DFT results

CrFe₁₂Ge₃ in Pm3̄m / DFT (r2SCAN) / atomic volume 11.9 Å³/atom
BaNiF₅ in P2₁2₁2₁ / r2SCAN+U / atomic volume 13.5 Å³/atom
YNiCuGa2 in I-4m2 / DFT (r2SCAN) / atomic volume 16.5 Å³/atom
ScNi₇ in P6̄m2 / DFT (r2SCAN) / atomic volume 11.5 Å³/atom
C₂H₆N₈O₄ in P1̄ / r2SCAN+rVV10 / atomic volume 9.8 Å³/atom; vs observed: volume = 10.32 Å³/atom (150 K, diffraction)
K₂Tl₂MnCl₆ in C2/m / r2SCAN+U+rVV10 / atomic volume 30.3 Å³/atom
IOF₃ (iodine oxide trifluoride) in P2₁2₁2₁ / r2SCAN+rVV10 / atomic volume 14.8 Å³/atom
NiCu₆ in R3̄m / DFT (r2SCAN) / atomic volume 11.3 Å³/atom